NaAlSi (P4/nmm), 6 GPa by DFT-PBEsol => bulk elastic modulus 68 GPa
rock-salt ScAs by DFT-r2SCAN => bulk elastic modulus 92 GPa
rhombohedral Al$_{4}$C$_{3}$ (R$\bar{3}$m), (0001) biaxial strain, ε = -1% by DFT-PBEsol => bulk elastic modulus 177 GPa [measured: unstrained Al4C3 (R-3m): bulk modulus 233 GPa]
WRu2In (Fm-3m), on the lattice of WRu2Al by PET-MAD-S 1.6 (machine-learned potential) => bulk elastic modulus 347 GPa
antifluorite Mg$_{2}$Si, under uniaxial strain of +1% in the [111] direction by DFT-PBEsol => bulk elastic modulus 55 GPa [measured: unstrained Mg2Si (Fm-3m): bulk modulus 55 GPa]
rock-salt SnTe (Fm$\bar{3}$m), 6 GPa by DFT-PBE => bulk elastic modulus 67 GPa [measured: SnTe (Fm-3m) at ambient pressure: bulk modulus 37.8 GPa (isotropic average of measured elastic constants)]
ZrWAlC (P-6m2) by PET-OMAD-S (machine-learned potential) => bulk elastic modulus 161 GPa
Ir$_{2}$Sb (Fm$\bar{3}$m) by MACE-MPA-0 (machine-learned potential) => bulk elastic modulus 181 GPa